## CsTiTaO5 (Pnma, #62)
HSE06 hybrid DFT results
volume: 15.6 Å³/atom

## Hf3Ta2Si3N (P63/mcm), (21-32) surface
r2SCAN meta-GGA results
work function: 3.85 eV

## Ba2As (P-3m1, #164), compare: mixture
DFT-LDA results
volume in LDA: 48.11 Å³ per atom
formation energy in LDA: -0.870 eV per atom
experiment: Ba2As (I4/mmm): volume = 38.07 Å³/atom (diffraction)

## Sc24Mg8B32F3 (P3m1, #156)
r2SCAN meta-GGA results
remark: the magnetic order is undecided
largest atomic moment: 0.45 μB
magnetisation: 0.04 T
size of the spin polarisation at Fermi level: 1 %
lead of parallel spins over the best other order: 0.0 meV per magnetic atom

## SiSe (Cmcm, #63)
r2SCAN+rVV10 results
formation energy: -0.33 eV/atom

## Sc2Pt2In (P42/mnm, #136)
DFT (PBEsol) results
volume: 18.6 Å³/atom

## (101)-oriented HfIn14Sb15 surface (I-4, #82)
PET-MAD, on structures that it relaxed and DFT didn't results
remark: on the second side of (101), C next to Hf, H to Sb
energy of CH4's fragments side by side by a learned potential, which relaxed the structures: 0.93 eV

## CuTe (P-3m1)
r2SCAN+D4 results
magnetic moment: 0.00 μB/atom